At the DFT (r2SCAN) level, the Ni-Au-Ag-In compound NiAuAgIn$_2$ (space group P3m1) shows a mean atomic volume of 19 Å³/atom.
According to SevenNet-0 (machine-learned potential), strontium copper aluminum nitride (SrCuAlN) (space group P4/nmm) (remark: doubtful: it relaxed to a cell whose proportions differ from the given one's by over 8%) has a mean atomic volume of 18 Å³/atom.
According to N12, MgAgInSe$_2$S (space group Cm) has a mean atomic volume of 26 Å³/atom.
At the MACE-MPA-0 (machine-learned potential) level, TiSiO$_4$ (space group P2$_1$/c) shows a mean atomic volume of 9 Å³/atom.
At the vdW-DF-C09 level, MoOI$_4$ (space group P1) shows a mean atomic volume of 29 Å³/atom.
At the hybrid DFT (HSE06) level, the Gd-Lu-Ti-Ir compound GdLuTi$_4$Ir$_4$ (space group Cmmm) shows a mean atomic volume of 19 Å³/atom.
According to DFT (r2SCAN), La$_6$P$_5$S (space group C2/m) has a mean atomic volume of 28 Å³/atom.
At the DFT (PBEsol) level, mixed-valence perovskite CsAuI$_3$ shows a mean atomic volume of 40 Å³/atom. Experimentally, CsAuI3 (I4/mmm) has a volume of 41.49 Å³/atom (297 K, diffraction).
At the PET-OMat-S (machine-learned potential) level, B$_4$Si$_4$Ge$_4$AsP$_3$ (space group P$\bar{4}$) shows a mean atomic volume of 17 Å³/atom.
At the DFT (PBEsol) level, Ba2HfSe4 (space group I4/mmm) shows a mean atomic volume of 30 Å³/atom.
According to hybrid DFT (HSE06), indium tantalum oxide (In$_3$TaO$_4$) (space group Imm2) (remark: doubtful: it relaxed to a cell whose proportions differ from the given one's by over 8%) has a mean atomic volume of 20 Å³/atom.
At the DFT (r2SCAN) level, NaLiMnI$_2$Br$_2$ (space group C2) shows a mean atomic volume of 34 Å³/atom.
According to MACE-MPA-0 (machine-learned potential), molybdenum chromium palladium nitride (Mo$_2$CrPdN) (space group P4/mmm) has a mean atomic volume of 13 Å³/atom.
According to SevenNet-l3i5 (machine-learned potential), BaGe$_7$As$_3$P$_9$ (space group P1) has a mean atomic volume of 23 Å³/atom.
According to CHGNet 0.3.0 (machine-learned potential), the Nb-V-Au compound Nb$_2$VAu (space group P4/mmm) has a mean atomic volume of 17 Å³/atom.
At the DFT (r2SCAN) level, Mg$_4$S$_3$Te (space group P$\bar{4}$m2) shows a mean atomic volume of 25 Å³/atom.
According to r²SCAN+D3(BJ)-ATM, HfTi4C2N3 (space group I4mm) has a mean atomic volume of 10 Å³/atom.
According to PET-MAD-S 1.6 (machine-learned potential), the Mg-Pt-Pd compound Mg$_2$Pt$_3$Pd$_8$ (space group P$\bar{1}$) has a mean atomic volume of 15 Å³/atom.
At the MACE-MPA-0 (machine-learned potential) level, MgZn$_2$HgSe$_2$Te$_2$ (space group Pm) shows a mean atomic volume of 29 Å³/atom.
At the MS0 level, calcium bismuth oxide (Ca$_5$Bi$_2$O$_2$) (space group P4/mmm) shows a mean atomic volume of 24 Å³/atom.
According to hybrid DFT (HSE06), Cd$_3$Zn$_2$S$_2$Te$_3$ (space group R3m) has a mean atomic volume of 29 Å³/atom.
According to MS-B86bl, Sc$_3$HfZr$_2$Ru$_3$Ir$_3$ (space group Imm2) has a mean atomic volume of 17 Å³/atom.
At the MACE-MPA-0 (machine-learned potential) level, KNaGdTaO5 (space group P4/nmm) shows a mean atomic volume of 15 Å³/atom.
At the rev-vdW-DF2 level, Hf$_3$TiS$_6$Se$_2$ (space group Cm) shows a mean atomic volume of 22 Å³/atom.